compound; symmetry; case; theory; remark; result; measured
W2MoS4Se2; -; Fe_W (next to 6 S) in a sheet, 16.7% Fe; AM05; -; E_vac − E_CBM 4.73 eV; -
bcc Fe(001); Im-3m; 9.9 Å film; PW91; -; computed band gap 0.00 eV; bulk Fe (Im-3m): band gap 0 eV (a metal, no gap)
SnGeSiN4(010); P2_1/m; 7.9 Å film; PBE; -; valence band maximum below the vacuum level 5.69 eV; -
LaFeSi(100); P4/nmm; 8.1 Å film; revPBE; doubtful; vacuum work function 3.07 eV; LaFeSi (P4/nmm): work function 3.2 eV (powder)
Cu2InGaW4O16; C2; -; HSE03; doubtful: it includes the strain energy of another functional's geometry; mixing enthalpy with respect to C2/c CuInW2O8 and C2/c CuGaW2O8 6.722 meV/atom; -
Hf3ZrN4; P4/mmm; C_N (next to 2 Hf and 4 Zr), 1 in 16; r2SCAN; -; density of electronic states g(E) within roughly 0.4 eV on either side of the Fermi level 0.290 states/eV per atom; -
LiSi2N3; Cmc2_1; -; r2SCAN; -; "unit-cell parameter a 9.203 Å; b lattice parameter 5.280 Å; cell length c 4.775 Å"; a = 9.213, b = 5.298, c = 4.78 Å (293 K, powder XRD, on the paper's own axes)
InGa2As3(010); Cmc2_1; 7.1 Å film; HSE06@PBE; -; valence band maximum below the vacuum level 5.30 eV; -